{"compound": "gold silicide (Au₃Si)", "space_group": "Pm-3m, no. 221", "method": "rev-vdW-DF2", "volume [Å³/atom]": 17}
{"compound": "nickel germanide (Ni₄Ge)", "space_group": "P-1, no. 2", "method": "PET-OMat-S (machine-learned potential)", "volume [Å³/atom]": 11}
{"compound": "CsTaBr6", "space_group": "R-3", "method": "PBEsol", "volume [Å³/atom]": 37}
{"compound": "PtAg intermetallic", "space_group": "R-3m, no. 166", "system": "pressure: 7.5 GPa", "method": "EAM (force field)", "volume [Å³/atom]": 15}
{"compound": "ZrTeSe", "space_group": "P-3m1, no. 164", "method": "rev-vdW-DF2", "volume [Å³/atom]": 28}
{"compound": "CaMgZn₂Al₂ intermetallic", "space_group": "P-3m1, no. 164", "method": "r²SCAN", "volume [Å³/atom]": 20}
{"compound": "As", "space_group": "Pm-3m, no. 221", "measured": "As (R-3m): volume = 21.52 Å³/atom (299 K, diffraction)", "method": "PBEsol", "volume [Å³/atom]": 20}
{"compound": "TiRh₂Al intermetallic", "space_group": "Fm-3m, no. 225", "method": "rVV10", "volume [Å³/atom]": 15}
{"compound": "barium platinum oxide (BaPtO₃)", "space_group": "Cmcm, no. 63", "method": "MACE-MPA-0+D3(BJ) (machine-learned potential)", "volume [Å³/atom]": 14}
{"compound": "B2PAs", "space_group": "I-42d", "method": "PET-MAD-S 1.6 (machine-learned potential)", "volume [Å³/atom]": 13}
{"compound": "scandium lead tantalum oxide (ScPb₂TaO₆)", "space_group": "I4/m, no. 87", "method": "r²SCAN", "volume [Å³/atom]": 13}
{"compound": "InBi intermetallic", "space_group": "P4/nmm, no. 129", "system": "+1.5% (100) biaxial strain", "measured": "unstrained InBi (P4/nmm): volume = 29.88 Å³/atom (diffraction)", "method": "r²SCAN", "volume [Å³/atom]": 32}